Calculated properties

Within optB88-vdW, LuIr3B2 (P6/mmm) is found to have a ΔHf of -0.63 eV per atom. HfZr4TiN6 (P4mm) was studied in PBEsol, where its stiffness matrix element C33 equals 582.8 GPa, its stiffness matrix element C44 equals 128.4 GPa, its Hill-averaged Poisson ratio equals 0.245, its speed of sound (longitudinal, polycrystalline) equals 7.760 km s⁻¹, its shear sound speed (polycrystalline) equals 4.508 km s⁻¹ and its Debye temperature from elastic constants equals 662.1 K. ordered Al0.5In1.5S3 (Cm) was studied in PBEsol, where its reciprocal of the direction-averaged inverse hole effective mass equals 0.706 m_0, its G_Hill equals 11.92 GPa, its Hill-averaged Young's modulus equals 30.15 GPa, its highest Γ-point phonon frequency of the simulation cell equals 488.4 1/cm, its enthalpy of mixing ΔH_mix from the I41md end members In2S3 and Al2S3 equals -2.869 meV per atom and its Hill-averaged Poisson ratio equals 0.265. Cs5H3F2 (C2/m) was studied in optB88-vdW, where its theoretical Eg (direct) equals 2.888 eV. Within PBEsol, NaHHfF6 (P1) (remark: doubtful) is found to have a reciprocal of the direction-averaged inverse hole effective mass of 5.749 m_0. PbSiGe2 (C2/m) (+1% uniaxial strain along [010]) was studied in HSE06, where its theoretical bandgap equals 0.00 eV. GeSiCSn (R3m) was studied in r²SCAN, where its volume per atom equals 18.5 Å3/atom. Within PBEsol, MoCrB2 (Amm2) is found to have a ΔHf of -0.53 eV per atom. When SnS (Pnma) is measured, the volume is 24.31 Å³/atom (diffraction). tin(II) sulfide (SnS) (Cmc2_1) was studied in r²SCAN+rVV10, where its volume per atom equals 24.7 Å3/atom. FeMo5Ge2 (P-4m2) was studied in PBEsol, where its total magnetic moment per atom equals 0.19 μ_B/atom. Within r²SCAN, AuCuHgSiS4 (I-4) is found to have a conduction-band effective mass of 0.11 m_0. Ag6Ga (C2/m) was studied in r²SCAN (remark: without LO-TO splitting), where its highest optical phonon frequency at Γ equals 155 1/cm. Within PBEsol, TaNbAl (I4mm) is found to have an intrinsic resistivity at 300 K of 51.4 micro-ohm cm. W2CuPt (Pmmm) was studied in PBEsol, where its Hill-averaged Poisson ratio equals 0.358, its speed of sound (longitudinal, polycrystalline) equals 4.730 km s⁻¹, its shear sound speed (polycrystalline) equals 2.224 km s⁻¹ and its Debye temperature from elastic constants equals 306.5 K. HfZrVN3 (P3m1) was studied in PBEsol (remark: not the ground state; doubtful), where its resistivity–mean free path product in the basal plane equals 7.789 10⁻¹⁶ Ω m², its ρ0λ along c equals 10.06 10⁻¹⁶ Ω m², its Hill-averaged Poisson ratio equals 0.258, its speed of sound (longitudinal, polycrystalline) equals 7.249 km s⁻¹, its shear sound speed (polycrystalline) equals 4.140 km s⁻¹ and its Debye temperature from elastic constants equals 624.1 K. Within HSE06+BSE, barium zinc tungstate (Ba2ZnWO6) (Fm-3m) (+3.6% biaxial strain in the (110) plane, other dimensions held) is found to have a binding energy of the lowest Q = 0 exciton of 0.914 eV and a refractive index at 589 nm including excitonic effects of 2.289. Mo3CP2 (R32) was studied in LDA, where its volume per atom equals 12.6 Å3/atom. Within EAM (force field), CoNiCu10 (C2/m) is found to have a G_Hill of 54.64 GPa, a Hill-averaged Young's modulus of 144.3 GPa, a highest Γ-point phonon frequency of the simulation cell of 287.1 1/cm, an enthalpy of mixing ΔH_mix from the C2/m end members NiCu5 and CoCu5 of 0.073 meV per atom, a Hill-averaged Poisson ratio of 0.320 and a speed of sound (longitudinal, polycrystalline) of 4.816 km s⁻¹. Within PET-OMat-S (machine-learned potential), TaCo2Sb2 (P-3m1) is found to have a volume per atom of 21.5 Å3/atom. Within optB88-vdW, Mg6SO3Se2 (P1) (+2% biaxial strain in the (100) plane) is found to have a theoretical Eg (direct) of 1.661 eV. Within SCAN+rVV10, 2H-niobium diselenide (+3% shear strain between [1-100] and [0001]) is found to have a N(E) within ~0.2 eV of EF of 0.913 states/eV per atom, a total energy per atom referenced to zero strain of 0.416 meV per atom and a shear stress component of 0.208 GPa. Within HSE06, ordered Sn0.5Ge3.5C (I-4m2) (+2% biaxial strain in the (100) plane) is found to have a theoretical bandgap of 0.00 eV. RbCa2Cl5 (Immm) was studied in HSE06, where its maximum distance from Ca to its first-shell neighbors equals 2.882 Å. ordered CdS0.5Se0.5 (I4_1/amd) was studied in r²SCAN, where its volume per atom equals 21.6 Å3/atom. ZnGa2SeSTe2 (P1) was studied in r²SCAN, where its lowest zone-center optical phonon frequency (negative if imaginary) equals 71.32 1/cm, its average high-frequency dielectric constant equals 7.627 and its long-wavelength refractive index n∞ averaged over polarisation directions equals 2.762. Within PET-MAD-S 1.6 (machine-learned potential), ordered In0.25Ga0.75N (P-4m2) is found to have a volume per atom of 12.3 Å3/atom. Within r²SCAN+D3(BJ), InAlSe2Te (Cm) (-0.8% biaxial strain in the (001) plane) (remark: without LO-TO splitting) is found to have a highest optical phonon frequency at Γ of 328 1/cm. ScCuS2 (P3m1) was studied in PBEsol (remark: without LO-TO splitting), where its highest optical phonon frequency at Γ equals 372 1/cm. Ga2SnSi3O11 (P1) was studied in HSE06+D3(BJ), where its volume per atom equals 13.5 Å3/atom. Within vdW-DF-C09, CaAlNbIr2 (I-4m2) is found to have a N(E) within ~0.2 eV of EF of 0.827 states/eV per atom. Within MS1, RuIr5 (Cmmm) (+2% biaxial strain in the (001) plane) is found to have a theoretical bandgap of 0.00 eV. TlLaHgBr6 (P312) (at 1 GPa) was studied in HSEsol, where its theoretical Eg (direct) equals 2.749 eV.